Q: What does PET-MAD-S 1.6 (machine-learned potential) give for BaIr2Tl5 (space group Immm) (at 4.5 GPa)?
A: The V/N is 24.3 Å³/atom.

Q: What does r2SCAN give for BaMgBiF (space group P4/nmm)?
A: The calculated band gap is 1.38 eV.
Experimentally, it has a band gap of 0.9 eV (LaOAgS-type (1111) tetragonal, powder, diffuse reflectance).

Task: estimate the PET-MAD-S 1.6 (machine-learned potential) result for trigonal Zr₃TiC₂Sn₂ (space group P3m1).
Answer: C44 86.59 GPa, ν_VRH 0.211, polycrystalline longitudinal elastic wave velocity v_l 5.611 km s⁻¹, isotropic aggregate V_S 3.394 km s⁻¹ and Debye temperature from elastic constants 431.5 K

Task: estimate the r2SCAN result for LaZn3Al (space group I4mm) (+1.6% uniaxial strain along [110]).
Answer: average transverse strain -0.461 %